Computed values

MgHfSi₂O₇ (C2) | sX-LDA | theoretical band gap: 6.38 eV
trigonal BaSi₂, ε_biax = +0.75% in the (112̄0) plane | hybrid DFT (HSE06) | theoretical band gap: 0.00 eV; vs measured: unstrained BaSi2 (Pnma): band gap 1.3 eV
La₃PbN₂ (lanthanum lead nitride) (I4/mmm), at the lattice parameters of La₃SnN₂ | hybrid DFT (HSE06) | theoretical band gap: 0.00 eV
LaYAl₂O₆ (lanthanum yttrium aluminum oxide) (Imm2) | HSE06@PBE | theoretical band gap: 6.00 eV
SrB2O4 (Cccm), on the lattice of CaB2O4 | hybrid DFT (HSE06) | theoretical band gap: 7.62 eV
intermetallic Ta₃Cu (Cmmm), at 8 GPa | hybrid DFT (HSE06) | theoretical band gap: 0.00 eV
CS2 (P42/mnm), at 1.5 GPa | HISS | theoretical band gap: 3.52 eV
C₆H₁₀Cl₄N₄Sn (P1̄) | HSE06+D3 | theoretical band gap: 2.52 eV
Cl (C2/m) | HSE06+D3 | theoretical band gap: 3.85 eV
Cs₂Rb₂KCuSb₂ (R3̄m), (101̄0) plane strained biaxially by +2%, remaining dimensions unchanged | hybrid DFT (HSE06) | theoretical band gap: 1.16 eV
Hg₂Cd₃Se₃Te₂ (R3m) | WC | theoretical band gap: 0.00 eV
NbPt2Se3Te3 (P3m1) | r²SCAN+D3(BJ) | theoretical band gap: 0.00 eV
intermetallic Hf₂Zr₂Pt₃Au (Amm2) | DFT (PBEsol) | theoretical band gap: 0.00 eV
W₄S₂Te₃Se₃ (Pm) | DFT (LDA) | theoretical band gap: 0.72 eV
1T-PdSe₂, uniaxially strained by +1.2% along [0001] | DFT (PBEsol) | theoretical band gap: 0.00 eV; vs measured: unstrained PdSe2 (layered pentagonal, Pbca): band gap 0.5 eV (optical transmission and reflection)
intermetallic Ti₄FeRh (P4/mmm) | DFT (LDA) | theoretical band gap: 0.00 eV